crystal, space group, case, theory, volume [Å³/atom], experiment
zinc-blende CdSe, -, -1% biaxial strain in the (110) plane, AM05, 28.4, unstrained CdSe (P63mc): volume = 28.05 Å³/atom (diffraction)
Mg3CdS3Se, Cm, -, vdW-DF3-opt1, 23.9, -
Pb3S2Te, P-3m1, -, PET-MAD-S 1.6 (machine-learned potential), 29.4, -
Mg2ZrTiN4, P2/m, -, r2SCAN, 10.6, -
La6Te4SO, C2/m, at 8 GPa, MS-PBEl, 26.3, -
TiNi4Ga, Cmmm, -, PBEsol, 12.3, -
MgCd2SbClI2, Pm, -, PBEsol, 36.8, -
CuAlSeTe, I212121, -, PBEsol, 24.1, -
PbHgTe2, Pmn21, at 1 GPa, PBEsol+D3(BJ), 28.8, -
In2SnS, I-42d, -, r2SCAN, 31.1, -
ZnSc4Zr, P4/mmm, -, r2SCAN, 22.6, -
Y3S2, R-3m, -, rev-vdW-DF2, 23.7, -
ZnCd4Se5, I-4, -, PBEsol, 26.8, -
Sr4ZnIn, P4/mmm, +2.4% uniaxial strain along [001], SevenNet-0 (machine-learned potential), 40.5, -
NiAl, P6/mmm, -, SCAN, 13.5, NiAl (Pm-3m): volume = 11.96 Å³/atom (diffraction)
Ru3Cu2Al5, P2/m, -, PBEsol, 13.1, -
BaCu4Sb2, Cmmm, -, LDA, 19.7, -
La3CoSn, Pm-3m, -, optB86b-vdW+U, 29.1, -
Ge5C, Imm2, -, PBEsol, 18.6, -
Mg2HgZn2Se5, R3m, -, LDA, 24.4, -
MgRuIrSn, Imm2, -, SevenNet-l3i5 (machine-learned potential), 16.0, -
hexagonal HfB2, -, +1.5% uniaxial strain along [11-20], TPSS, 9.9, unstrained HfB2 (P6/mmm): volume = 9.90 Å³/atom (diffraction)
Mg2Hg5STe6, R3m, -, PBEsol, 32.7, -
RbFeO6Cl, P312, -, LDA+U, 12.9, -
MgPtSn, F-43m, -, PBEsol, 20.6, -
CaAg3Au2, Imm2, -, r2SCAN-L, 20.3, -
GaSc2In3N6, P3m1, -, PET-OMat-S (machine-learned potential), 12.0, -
Ba2MnZn2As2O2, I4/mmm, -, r2SCAN+rVV10, 19.0, -
Rb2BeO2, Ibam, -, BEEF-vdW, 18.5, -
Al5As3Sb2, I-4m2, -, r2SCAN, 25.4, -
L10 NiFe, P4/mmm, +1% biaxial strain in the (110) plane, SevenNet-l3i5 (machine-learned potential), 11.3, unstrained NiFe (P4/mmm): volume = 11.49 Å³/atom (diffraction)
TaMo2, Cmme, -, LDA, 15.8, -